Simulation summary

Formula	Symmetry	System	Method	Remark	Result	measured
tetragonal LaOCl	P4/nmm	-	HSE06+D3(BJ)-ATM	-	calculated energy gap 5.70 eV	-
VFe₂Co	P4/mmm	-	r2SCAN	doubtful	calculated energy gap 0.00 eV	-
GaAlSbAs	R3m	Se_Sb defect, 1 in 7	PBEsol	-	energy of substitution -0.22 eV	-
ScNb	P-6m2	-	PBE	-	near-Fermi-level density of states (DOS, window half-width ≈ 0.2 eV) 1.148 states/eV per atom; Fermi-surface average of v_F 2.926 10⁵ m/s	-
HfTi₃Si₃Ge	Pm	Mo_Ti defect (site 3 of 3), 1 in 12	r2SCAN	-	energy of substitution 1.35 eV	-
MgO	-	-	PBE	-	calculated smallest valence-to-conduction band gap at the same k-point 5.126 eV	band gap 7.8 eV (direct)
CaZrIn₃Sn₃	P4mm	Snᵢ[0] defect, 32-atom cell	r2SCAN	-	near-Fermi-level density of states (DOS, window half-width ≈ 0.4 eV) 0.478 states/eV per atom	-
θ-Al₂O₃	C2/m	(100)-oriented surface, 11.6 Å film	LDA	-	electron affinity χ 3.01 eV	Al2O3 (phase not stated): electron affinity 1 eV
Hf6ZrTiC2N6	Pm	-	PBE	-	theoretical density 11.60 g/cm³; average nearest-neighbor distance 2.254 Å; a-axis length 5.586 Å; lattice constant b 3.222 Å; length of lattice vector c 10.65 Å; β angle of the conventional unit cell 100.1 °	-
Ge3N4	P31c	neutral N vacancy (site 3 of 4), 28-atom cell, Ge-rich	PBEsol	doubtful	formation energy E_f 2.45 eV	-
Pb₆SiO₈	P6₃mc	Liᵢ[0] defect, 30-atom cell, from the pure elements	PBEsol	-	formation energy E_f -1.18 eV	-
HfTiO₄	P2₁2₁2	(010)-oriented surface, 10.1 Å film	PBE+U	doubtful: it includes the strain energy of another functional's geometry	E_surf 1.32 J/m²	-
Sr₃Ti₂RuO₉	P3̄m1	-	PBEsol	-	compression modulus 190 GPa	-
hexagonal close-packed Mg	-	(0001)-oriented surface, 7.7 Å film	PBE	doubtful: the k-mesh, or the interpolation on it, may be too coarse	near-Fermi-level density of states (DOS, window half-width ≈ 0.2 eV) 0.423 states/eV per atom	-
Ga3PAs2	Imm2	-	PBEsol	-	cell volume per atom 21.8 Å^3/atom	-
CoNiAl2	P4/mmm	(110) surface, 6.0 Å film	PBEsol	-	near-Fermi-level density of states (DOS, window half-width ≈ 0.2 eV) 0.666 states/eV per atom	-
Hg2SeTe	P3m1	-	PBE	doubtful: it includes the strain energy of another functional's geometry	ΔH_f -0.19 eV atom⁻¹	-
Si₃C	Imm2	-	r2SCAN	-	cell volume per atom 14.8 Å^3/atom	-
Cu₂GaAlO₄	C2/m	V_Al[0] defect, under +2.4% of biaxial strain in the (10-10) plane, 32-atom cell	PBEsol	-	average outward breathing displacement of the defect's nearest neighbours 0.176 Å; largest displacement of a host atom 0.185 Å	-
NbC	P6₃/mmc	-	PBE	-	cell volume per atom 11.3 Å^3/atom	NbC (Fm-3m): volume 11.16 Å³/atom (diffraction)
Ti₃Co₃SiGe₂	P6̄	-	PBE	-	total magnetic moment per atom 0.06 μB/atom	-
SnO	Pmn2₁	free-standing 2D crystal, 4 layers	r2SCAN+rVV10	doubtful	height difference Δz between the highest and lowest atoms 19.97 Å	-
hexagonal antiperovskite Ba₃NBi	-	-	RPBE	-	cell volume per atom 37.3 Å^3/atom	-
NbSiC2	P63mc	neutral C vacancy (4-fold site), 32-atom cell, from the pure elements	PBEsol	doubtful: it includes the strain energy of another functional's geometry	formation energy E_f 0.38 eV	-
InGa3As3Sb	Cm	-	TPSS	doubtful: it includes the strain energy of another functional's geometry	ΔH_f -0.22 eV atom⁻¹	-
diamond (C)	-	(110)-oriented surface, 5.0 Å film, hydrogen-capped	HSE06@PBE	-	calculated energy gap 3.18 eV	bulk C (diamond, Fd-3m): band gap 5.48 eV (298 K)
CdScInO₄	R3m	V_In[0] defect, 28-atom cell	PW91	-	M_tot per cell 3 Bohr magnetons; largest on-site spin moment 0.516 Bohr magnetons	-
ZrNbC2	R-3m	(11-20) surface, 9.7 Å film	PBE	-	E_surf 3.12 J/m²	-
Mg₄ZnO₅	C2/m	(100)-oriented surface, 12.9 Å film	PBEsol	-	E_surf 3.08 J/m²	-
AlN	Fm-3m	(001) surface, 6.1 Å film	PBEsol	-	ionisation energy 4.95 eV	AlN (P63mc): ionisation energy 9.5 eV (air-exposed epitaxial film, unchanged after sputter and anneal, synchrotron ARUPS)
alpha-Si3N4	P31c	Al substituting for Si (site 2 of 2), 1 in 12	PBE	-	a-axis length 7.890 Å; length of lattice vector c 5.654 Å; mean distance between the dopant and its 4 nearest neighbours 1.844 Å; change in average atomic volume 1.730 %	-
BaTaNb2O6	Amm2	neutral O vacancy (next to 2 Nb and 2 Ta), 30-atom cell, from the pure elements	MACE-MPA-0 (machine-learned potential)	-	formation energy E_f 4.75 eV	-